Compound  Space group  measured  Functional  Remark  Average high-frequency dielectric constant ε_∞  Isotropic average of the static dielectric tensor  Mean polar phonon frequency [meV]  Mean energy of the phonon modes ⟨E_ph⟩ [meV]
SnSe  P2₁/m, monoclinic  SnSe (Pnma): electronic permittivity = 18 (single crystal, along b, 295 K, far-infrared reflectance); SnSe (orthorhombic, distorted NaCl, Pnma): static permittivity = 45  r²SCAN  The slope is steeper than 3 meV/K, far beyond any that we have tested, so it's doubtful; By 300 K the gap moves by over half of itself, which is too much for a theory of second order  17.40  52.3  21  13